Pb4SnSeTe4 (Imm2)
functional: GFN1-xTB (tight binding)
remark: without LO-TO splitting
ω_max(Γ): 180 1/cm

trigonal LaAlP2 (P3m1)
functional: PBE
remark: without LO-TO splitting
ω_max(Γ): 402 1/cm

zinc blende SiGe (F-43m), uniaxially strained by +1% along [111]
functional: Tersoff (force field)
remark: without LO-TO splitting
ω_max(Γ): 445 1/cm
expt.: Si0.5Ge0.5 (diamond-type random alloy, Fd-3m): highest zone-centre phonon = 490 cm⁻¹ (film, 300 K, Raman scattering)

rhombohedral In5P3As2 (R3m)
functional: GFN1-xTB (tight binding)
remark: without LO-TO splitting
ω_max(Γ): 345 1/cm

alpha-Ti (P63/mmc)
functional: PW91
remark: without LO-TO splitting
ω_max(Γ): 186 1/cm

rhombohedral Al2TeSe (R3m)
functional: PBE+D3(BJ)
remark: without LO-TO splitting
ω_max(Γ): 447 1/cm

trigonal In3GaSe4 (P3m1), uniaxially strained by -1% along [0001]
functional: PBE+D3(BJ)
remark: without LO-TO splitting
ω_max(Γ): 257 1/cm

Fe3AuNi8 (Pmmm)
functional: EAM (force field)
remark: without LO-TO splitting
ω_max(Γ): 298 1/cm

Cu2InGaO4 (P-3m1), +2.4% biaxial strain in the (10-10) plane, other dimensions held
functional: PBE
remark: without LO-TO splitting
ω_max(Γ): 625 1/cm

CsCl-type RbI
functional: MACE-MPA-0 (machine-learned potential)
remark: without LO-TO splitting
ω_max(Γ): 56 1/cm
expt.: RbI (Fm-3m): highest zone-centre phonon = 76 cm⁻¹ (film, far-infrared transmission)

rhombohedral CaZnO2 (R3m)
functional: PBEsol
remark: without LO-TO splitting
ω_max(Γ): 535 1/cm

tetragonal Lu3InN4 (I4/mmm)
functional: r2SCAN
remark: without LO-TO splitting
ω_max(Γ): 491 1/cm

orthorhombic HgZnSeTe (Pmm2)
functional: PBEsol
remark: without LO-TO splitting
ω_max(Γ): 185 1/cm

rhombohedral LaAgSeTe (R3m)
functional: PET-MAD-S 1.6+D3(BJ) (machine-learned potential)
remark: doubtful: it relaxed to a cell whose proportions differ from the given one's by over 8%; without LO-TO splitting
ω_max(Γ): 147 1/cm

NaCl-type LiI, (001) biaxial strain, ε = -3%
functional: PBEsol
remark: without LO-TO splitting
ω_max(Γ): 220 1/cm
expt.: LiI (Fm-3m): highest zone-centre phonon = 144 cm⁻¹ (film, far-infrared transmission)

CrS2 (P-3m1)
functional: rVV10
remark: without LO-TO splitting
ω_max(Γ): 322 1/cm